Calculated properties

Task: estimate the AM05 result for Magnéli phase V₅O₉.
Answer: volume per atom 9.8 Å3/atom
Experimentally, it has a volume of 9.99 Å³/atom (diffraction).